{"compound": "orthorhombic Cu₈GeS₆", "space_group": "Pna2₁, orthorhombic", "method": "MPB, on r2SCAN with the gap of HSE06", "least pitch of two waveguides at 1550 nm [nm]": 1270}
{"compound": "Ti2TaGe2", "space_group": "P4/mbm", "method": "r2SCAN", "volume [Å³/atom]": 16.0}
{"compound": "tetragonal intermetallic OsAl₂", "space_group": "I4/mmm, tetragonal", "method": "r2SCAN", "calculated Kane energy of the transition across the least direct gap [eV]": 0.24}
{"compound": "rhombohedral europium gadolinium sulfide EuGd₃S₄", "space_group": "R-3m, rhombohedral", "method": "r2SCAN", "formation energy [eV/atom]": -2.32}
{"compound": "cubic intermetallic TbPdCu₄", "space_group": "F-43m, cubic", "method": "anisotropic Eliashberg theory in PBEsol", "superconducting temperature by anisotropic Eliashberg theory [K]": 0.0}
{"compound": "orthorhombic intermetallic Sc₃Zn₁₁", "space_group": "Immm, orthorhombic", "method": "r2SCAN", "shear modulus [GPa]": 37, "Young's modulus [GPa]": 99}
{"compound": "tetragonal barium silver oxide BaAgO₂", "space_group": "P4/mmm, tetragonal", "system": "(102)-oriented surface", "method": "r2SCAN", "work function [eV]": 4.50}
{"compound": "cubic magnesium mercury telluride Mg₃HgTe₄", "space_group": "P-43m, cubic", "method": "r2SCAN+rVV10", "lattice thermal conductivity along a at 300 K by the Boltzmann equation in r2SCAN [W/(m K)]": 2.26, "lattice thermal conductivity along b at 300 K by the Boltzmann equation in r2SCAN [W/(m K)]": 2.26, "lattice thermal conductivity along c at 300 K by the Boltzmann equation in r2SCAN [W/(m K)]": 2.26, "free path beyond which half of the heat is carried at 300 K by the Boltzmann equation in r2SCAN [nm]": 21.2, "mean lattice thermal conductivity with one isotope of each element at 300 K by the Boltzmann equation in r2SCAN [W/(m K)]": 2.31, "share of the heat-carrying phonons' scattering that is by four-phonon collisions at 300 K by the Boltzmann equation in r2SCAN [%]": 26.0}
{"compound": "Dy3GaO6", "space_group": "Cmc21", "system": "(110) surface", "method": "r2SCAN", "remark": "4f levels left out", "ionization energy [eV]": 5.62}
{"compound": "orthorhombic GeTe", "space_group": "Pnma, orthorhombic", "system": "(100)-oriented surface", "method": "r2SCAN+rVV10", "ionization energy [eV]": 4.51}
{"compound": "monoclinic cesium sodium sulfide Cs₃NaS₂", "space_group": "P2₁/m, monoclinic", "method": "HSE06", "calculated band gap [eV]": 3.44}
{"compound": "CdGeP₂ chalcopyrite", "system": "temperature: 300, bands: hse06, carriers: holes, doping: 19", "method": "strained cells' levels (r2SCAN, without spin-orbit coupling)", "holes' deformation potential [eV]": 1.1}
{"compound": "monoclinic lithium tin selenide Li₂SnSe₃", "space_group": "Cc, monoclinic", "method": "r2SCANh", "volume [Å³/atom]": 25.6, "measured": "volume = 25.08 Å³/atom (173 K, diffraction)"}
{"compound": "Zr3AlO", "space_group": "Cmcm", "method": "r2SCAN", "shear modulus [GPa]": 82, "Young's modulus [GPa]": 207}
{"compound": "orthorhombic cesium erbium zinc telluride CsErZnTe₃", "space_group": "Cmcm, orthorhombic", "method": "r2SCAN+rVV10", "remark": "4f moments left out", "net magnetic moment [μB/atom]": 0.00}
{"compound": "cubic sodium dysprosium copper oxide NaDyCu₆O₈", "space_group": "Pm-3, cubic", "method": "HSE06", "remark": "with a line 93% as strong at 516 cm⁻¹", "frequency of the strongest infrared line in HSE06 [cm⁻¹]": 402}